DFT results

DFT-PBE predicts that monoclinic SnSiO4 [C2] (-2.4% biaxial strain in the (010) plane) (remark: doubtful) has a hole mass (harmonic mean over directions) of 2.497 m_e.
Experiment gives unstrained SiO2 (quartz, P3121) a band gap of 9.0 eV (approximate). PBE0@PBE gives triclinic SiO2 [P1] (-3.6% biaxial strain in the (001) plane) a theoretical band gap of 8.32 eV.
PET-MAD-S 1.6 (machine-learned potential) gives orthorhombic InGa2P3 [Imm2] (at 1 GPa) a volume of 21.6 Å³/atom.
rev-vdW-DF2 predicts that monoclinic NiP2SiSe6 [C2] has a density of 4.695 g/cm³, a mean distance to the nearest neighbour of 2.313 Å, a lattice constant a of 6.260 Å, a lattice constant b of 10.90 Å, a lattice constant c of 6.776 Å and a β of the conventional cell of 107.7 °.
When unstrained BaTiO3 (P4mm) is measured, the electron mass is 6.5 m_e. DFT-PBEsol gives tetragonal perovskite BaTiO3 (-1.5% biaxial strain in the (100) plane) an electron effective mass of 0.58 m_e.
Measurements on ZrIr3 (Pm-3m) find a volume of 15.29 Å³/atom (diffraction). DFT-r2SCAN gives L12 ZrIr3 [Pm-3m] a volume of 15.5 Å³/atom.
DFT-PBEsol predicts that zinc-blende SiGe has an energy relative to the P3m1 structure of 0.95 meV/atom.
HSE06@PBE predicts that rhombohedral MgCdWGeO6 [R3] has a theoretical smallest direct gap of 2.972 eV.
WC predicts that trigonal InGa3Se3S [P3m1] (at 4 GPa) has a theoretical band gap of 0.66 eV.
PBE+D3(BJ) predicts that trigonal MoReS3Se [P3m1] (-3% biaxial strain in the (0001) plane, other dimensions held) has a theoretical band gap of 0.00 eV.
SevenNet-0 (machine-learned potential) gives Pb2YBiO6 [P4/mmm] (remark: without LO-TO splitting) a highest zone-center phonon of 672 cm-1.
DFT-PBEsol gives Cd6ZnSTe6 [Cm] (-0.5% biaxial strain in the (100) plane) a hole mass (harmonic mean over directions) of 0.145 m_e, an energy relative to the unstrained cell of 0.483 meV/atom and a mean in-plane stress, positive in tension of -0.379 GPa.
SCAN gives orthorhombic ZrPtSi2 [Pmn2_1] (+3% biaxial strain in the (001) plane) a density of states within about 0.2 eV of the Fermi level of 0.279 states/eV per atom.
EAM (force field) predicts that tetragonal Fe2Co3Ag3 [P4mm] has a shear modulus (Hill average) of 49.08 GPa, a Young's modulus (Hill average) of 131.7 GPa, an elastic constant C11 of 195.5 GPa, an elastic constant C12 of 93.54 GPa, an elastic constant C13 of 126.9 GPa and an elastic constant C33 of 159.8 GPa.
DFT-PBEsol gives NbVMoO8 [Cm] (-1% uniaxial strain along [001]) a hole mass (harmonic mean over directions) of 2.126 m_e, an energy relative to the unstrained cell of 0.596 meV/atom and a uniaxial stress, positive in tension of -1.064 GPa.
DFT-PBEsol gives Ti2NbCAs2 [P3m1] a density of 6.639 g/cm³, a mean distance to the nearest neighbour of 2.371 Å, a lattice constant a of 3.317 Å, a lattice constant c of 9.199 Å and a mean distance from the As site to its 6 nearest neighbours of 2.597 Å.
PET-OMat-S (machine-learned potential) gives rhombohedral Sn2GeSi [R3m] (+3.6% biaxial strain in the (0001) plane) a volume of 30.7 Å³/atom.
revPBE predicts that a two-dimensional structure of NbWS2Se2 has a density of states within about 0.2 eV of the Fermi level of 0.503 states/eV per atom.
As measured, Li7Sn2 (Cmmm) has a formation enthalpy of -0.4218 eV/atom (powder, 298 K). AM05 predicts that orthorhombic Li7Sn2 [Cmmm] has a formation energy of -0.36 eV/atom.
PET-MAD-S 1.6 (machine-learned potential) gives hexagonal Ti4AlC2Bi [P-6m2] a volume of 15.0 Å³/atom.
GFN1-xTB (tight binding) predicts that hexagonal W2SSe3 [P-6m2] has a volume of 18.3 Å³/atom.
DFT-r2SCAN gives tetragonal HfZr3O8 [I4/mmm] a theoretical smallest direct gap of 3.927 eV.
r²SCAN+rVV10 predicts that monoclinic CuZr2 [C2/m] (-3.6% biaxial strain in the (010) plane) has a density of states within about 0.2 eV of the Fermi level of 0.970 states/eV per atom.
Experimentally, FeVO4 (P-1) has a formation enthalpy of -277.72 kcal/mol (298 K). LAK predicts that orthorhombic FeVO4 [Immm] (remark: doubtful: it includes the strain energy of another functional's geometry) has a formation energy of -2.12 eV/atom.
DFT-r2SCAN predicts that beta-Sn (+2% biaxial strain in the (001) plane) has a density of states within about 0.2 eV of the Fermi level of 0.478 states/eV per atom and a mean Fermi velocity of 12.90 10⁵ m/s.
GW (G0W0 from PBE) predicts that tetragonal Ga2AlSb3 [I-4m2] has a theoretical band gap of 0.76 eV.
rev-vdW-DF2 predicts that triclinic SnGe3Se4 [P-1] has a hole mass (harmonic mean over directions) of 0.334 m_e and an energy relative to the Pm order of -0.481 meV/atom.
DFT-r2SCAN gives rhombohedral Sc5In2N7 [R-3m] (+0.75% biaxial strain in the (0001) plane) an electron effective mass of 0.54 m_e.
DFT-r2SCAN predicts that CrB-type CuZr (-1.5% biaxial strain in the (100) plane) has a density of states within about 0.2 eV of the Fermi level of 0.959 states/eV per atom, a mean Fermi velocity of 2.523 10⁵ m/s, an energy relative to the unstrained cell of 4.506 meV/atom and a mean in-plane stress, positive in tension of -2.539 GPa.
DFT-r2SCAN predicts that trigonal BaSr2Ti3O9 [P-3m1] (remark: doubtful) has a hole mass (harmonic mean over directions) of 1.167 m_e.
DFT-PBE predicts that layered perovskite Sr2RuO4 [I4/mmm] (-1.6% biaxial strain in the (001) plane) has a density of states within about 0.2 eV of the Fermi level of 0.441 states/eV per atom, a spin polarisation near the Fermi level of 9.32 %, a largest spin moment on one atom of 0.120 μB, an energy relative to the unstrained cell of 7.308 meV/atom and a mean in-plane stress, positive in tension of -5.573 GPa.
As measured, CsCl (Pm-3m) has a band gap of 8.2 eV. DFT-PBE predicts that hexagonal CsCl [P6_3/mmc] has a theoretical smallest direct gap of 4.545 eV.